DFT results

PBEsol+SOC gives a thin (001)-oriented layer of Al (approximately 10 Å thick) a workfunction of 4.34 eV. DFT-PBE gives a (010)-oriented TiMo2 surface (Fmmm, #69) (11.4-Å-thick slab) a workfunction of 4.51 eV. optB88-vdW gives a (111)-oriented L12 TiPt3 surface (11.3-Å-thick slab) a workfunction of 5.43 eV. In experiments on it, the work function is 5.02 eV (single crystal, (111) face, ultraviolet photoelectron spectroscopy). DFT (r2SCAN) gives the (010) surface of NiCu5 (C2/m) (7.2 Å film) a workfunction of 4.58 eV. DFT-PBEsol predicts that a (110)-oriented CoTi surface (Pm-3m, #221) (16.6-Å-thick slab) has a workfunction of 4.17 eV. DFT (r2SCAN) gives the (010) face of petříčekite (CuSe2) (6.1-Å-thick slab) a workfunction of 5.31 eV. DFT (LDA) gives an atomically thin sheet of Mg3CuCl8 (P2/m, #10) (1 ML) (remark: doubtful) a workfunction of 7.37 eV. WC predicts that a (100)-oriented SrPd2As2 surface (P4/nmm, #129) (4.5-Å-thick slab) has a workfunction of 3.79 eV. PBE+D3(BJ) predicts that a (0001)-oriented Te-I surface (13.9-Å-thick slab) has a workfunction of 4.82 eV. When Te (A8, P3121) is measured, the work function is 4.76 eV (photoelectric). revPBE gives a (10-10)-oriented InSn surface (P63/mmc, #194) (8.0-Å-thick slab) a workfunction of 4.00 eV. DFT (LDA) predicts that an atomically thin sheet of Hf2ZrSe5Te (Cm, #8) (1 ML) (remark: doubtful) has a workfunction of 5.25 eV. DFT (LDA) predicts that a (0001)-oriented Mo3InSe3 surface (P63/m, #176) (8.9-Å-thick slab) has a workfunction of 4.71 eV. DFT-PBEsol gives the (100) surface of HfZrC (Pmn21) (5.0 Å film) a workfunction of 3.37 eV. DFT-PBE gives a (100) film of ScInN2 (about 10 Å thick ({110} on the underlying cubic axes)) (remark: doubtful) a workfunction of 3.74 eV. DFT-PBE gives the (100) surface of β-Sn (I41/amd) (14.8 Å film) a workfunction of 4.09 eV. Experiment gives the (100) surface of Sn (I41/amd) a work function of 4.4 eV ((100) face). DFT-PBE predicts that a (001) film of NbC (about 11 Å thick, with Ti for the outermost Nb) has a workfunction of 3.92 eV. DFT-PBEsol predicts that the (10-10) surface of Ti2NbAl3 (P-3m1) (11.7 Å film) has a workfunction of 4.12 eV. RPBE gives a (10-10)-oriented AuCuSn2 surface (P-3m1, #164) (3.7-Å-thick slab) a workfunction of 4.09 eV. DFT-PBEsol gives a (11-20)-oriented Li4Cu2AgAl surface (R-3m, #166) (10.6-Å-thick slab) a workfunction of 3.38 eV. DFT (LDA) gives a (110)-oriented B2 MnPd surface (17.4-Å-thick slab) (remark: not the ground state) a workfunction of 4.85 eV. vdW-DF-C09 predicts that a (100)-oriented AgIn surface (C2/m, #12) (4.9-Å-thick slab) has a workfunction of 4.03 eV. PBE+D3(BJ) predicts that a (101)-oriented Na2Zn surface (I4/mcm, #140) (11.2-Å-thick slab) has a workfunction of 2.83 eV. DFT-PBEsol predicts that a (110)-oriented TiRu2Cu surface (P4/mmm, #123) (4.3-Å-thick slab) has a workfunction of 4.19 eV. rSCAN gives an atomically thin sheet of rhombohedral graphite (C) (5 layers thick) a workfunction of 4.42 eV. As measured, C (graphene, P63/mmc) has a work function of 4.6 eV (monolayer).